DFT results

YIr2Si2 (I4/mmm, no. 139) | r2SCAN+rVV10 | V/N 16.3 Å^3/atom [experiment: YIr2Si2 (P4/nmm): volume 16.12 Å³/atom (293 K, diffraction)]